Calculated properties

| Compound | Space group | System | Theory | Remark | Result | expt. |
|---|---|---|---|---|---|---|
| L12 YAl3 | Pm-3m | - | PET-MAD-S 1.6 (machine-learned potential) | - | lowest optical phonon at the zone centre (negative if imaginary) 154.3 cm⁻¹ | - |
| AlBiO<sub>3</sub> | R-3, No. 148 | ε<sub>biax</sub> = -1.2% in the (0001) plane | MACE-MPA-0+D3(BJ) (machine-learned potential) | without LO-TO splitting | highest zone-center phonon 670 cm⁻¹ | - |
| ordered Sn<sub>0.25</sub>Si<sub>0.75</sub>O<sub>2</sub> | P3m1, No. 156 | - | MACE-MPA-0 (machine-learned potential) | - | volume 19.8 Å³ per atom | - |
| Co2B | I4/mcm | +3% biaxial strain in the (001) plane | PBE | - | lattice constant a 5.097 Å; lattice constant c 4.109 Å; density 8.005 g/cm³; mean distance to the nearest neighbour 2.128 Å; shortest distance from B to its first shell of neighbours 2.055 Å; longest distance from B to its first shell of neighbours 2.164 Å | unstrained Co2B (C16 type, I4/mcm): a = 5.016, c = 4.221 Å; unstrained Co2B (I4/mcm): density = 8100 kg/m³ |
| ZnGeBr<sub>6</sub> | - | free-standing 2D crystal, in the CdGeBr<sub>6</sub> lattice | HSE06@PBE | - | calculated band gap 2.57 eV | - |
| Hf<sub>2</sub>TiO<sub>6</sub> | Immm, No. 71 | - | rSCAN | doubtful | electron effective mass 2.75 electron masses | - |
| NbMoCo6 | P-6m2 | - | PET-OMat-S (machine-learned potential) | - | shear modulus (Hill average) 113.6 GPa; Young's modulus (Hill average) 291.3 GPa; elastic constant C11 388.1 GPa; elastic constant C12 169.7 GPa; elastic constant C13 119.4 GPa; elastic constant C33 415.9 GPa | - |
| La<sub>2</sub>ScAlO<sub>6</sub> | P4/mmm, No. 123 | under 4 GPa | HSE06 | - | calculated band gap 4.31 eV | - |
| cinnabar mercuric telluride | - | under 2 GPa | HSE06 | - | calculated smallest direct gap 1.040 eV | HgTe (F-43m) at ambient pressure: band gap = 0 eV (a semimetal, at an unstated temperature) |
| MnFe<sub>3</sub>Pt<sub>2</sub>Pd<sub>2</sub> | Pmmm, No. 47 | - | LDA | - | magnetic moment 1.61 μB per atom | - |
| BiAsSeTe<sub>2</sub> | R3m, No. 160 | in the BiSbSeTe<sub>2</sub> lattice | optB88-vdW | without LO-TO splitting | highest zone-center phonon 171 cm⁻¹ | - |
| RbKS<sub>3</sub> | Cmc2<sub>1</sub>, No. 36 | under uniaxial strain of +1.5% in the [001] direction | PBEsol | - | lattice constant a 7.347 Å; lattice constant b 9.960 Å; lattice constant c 7.589 Å; density 2.640 g/cm³; mean distance to the nearest neighbour 2.532 Å; shortest distance from K to its first shell of neighbours 3.097 Å | - |
| AuInNCl | R3m, No. 160 | - | optB88-vdW | - | formation energy 0.04 eV per atom | - |
| PtS2 | P-3m1 | +0.8% uniaxial strain along [1-100] | PBE+D3(BJ) | - | mean transverse strain -0.357 % | - |
| InSb (indium(III) antimonide) | Pmmn, No. 59 | ε<sub>biax</sub> = +1% in the (100) plane | revPBE+D3(BJ) | - | volume 27.5 Å³ per atom | unstrained InSb (F-43m): volume = 33.85 Å³/atom (diffraction) |
| SrCaRu2O6 | I-42m | -1% uniaxial strain along [100] | r²SCAN | - | lattice constant c 7.658 Å; density 6.008 g/cm³; mean distance to the nearest neighbour 2.058 Å; shortest distance from Sr to its first shell of neighbours 2.498 Å; longest distance from Sr to its first shell of neighbours 3.035 Å; mean transverse strain 0.326 % | - |
| Pb<sub>2</sub>SnTiO<sub>6</sub> | Fm-3m, No. 225 | under 3 GPa | PBEsol | - | hole mass (harmonic mean over directions) 0.499 m_e | - |
| CeOS | F-43m, No. 216 | - | LDA | without LO-TO splitting | highest zone-center phonon 334 cm⁻¹ | - |
| PtSTe | R3m, No. 160 | - | PBE+D3(BJ) | - | mean Fermi velocity 3.377 10⁵ m/s | - |
| Ti<sub>4</sub>CN<sub>3</sub> | C2/m, No. 12 | ε<sub>biax</sub> = +2.25% in the (001) plane | MS2 | - | density of states within about 0.2 eV of the Fermi level 0.372 states/eV per atom | - |
| LaNi<sub>2</sub>P<sub>2</sub> | I4/mmm, No. 139 | under uniaxial strain of -1% in the [110] direction | PBE | - | density of states within about 0.2 eV of the Fermi level 0.391 states/eV per atom; energy relative to the unstrained cell 0.815 meV/atom; uniaxial stress, positive in tension -1.685 GPa | - |
| NaInS<sub>2</sub> | R-3m, No. 166 | ε<sub>biax</sub> = +3% in the (0001) plane | LDA | - | energy relative to the unstrained cell 13.53 meV/atom; mean in-plane stress, positive in tension 3.655 GPa | - |
| W<sub>2</sub>MoVS<sub>8</sub> | Pmm2, No. 25 | - | PBE+D3(BJ) | - | volume 17.0 Å³ per atom | - |
| LaSr<sub>4</sub> | R-3m, No. 166 | - | PET-OMAD-S (machine-learned potential) | - | volume 47.2 Å³ per atom | - |